First-principles data

Rb3Nb2AsSe11 (Cc), structure from r2SCAN with the rVV10 vdW correction; DFT-HSE06; theoretical least direct gap 2.02 eV
Y2Mo4O15 (P21/c); DFT-r2SCAN; cohesive energy 6.08 eV per atom
TlAgSe2 (P-31m); RPBE; energy of formation 0.05 eV per atom
L21 Mn2VAl; DFT-PBEsol; spin moment of Mn 1.29 μB; spin moment of V 0.61 μB [lab value: ordered moment 1.5 μB (L21, for Mn, 298 K, neutron powder diffraction), ordered moment 0.9 μB (for V, by neutron diffraction)]
fluorite-type lanthanum dihydride (Fm-3m); LAK; lattice constant a 5.741 Å [lab value: a = 5.667 Å (fluorite, X-ray diffraction)]
orthorhombic YFeO3 (Pnma); revPBE+D3 (remark: the highest of several in any direction); LO phonon at Γ 562 cm⁻¹
bixbyite scandium sesquioxide; BLYP; elastic constant C33 259 GPa; elastic constant C44 82.5 GPa; elastic constant C66 82.5 GPa
spinel cadmium thioindate, geometry: r2SCAN; DFT-HSE06; theoretical band gap 2.21 eV [lab value: band gap 2.2 eV (spinel, 298 K, indirect)]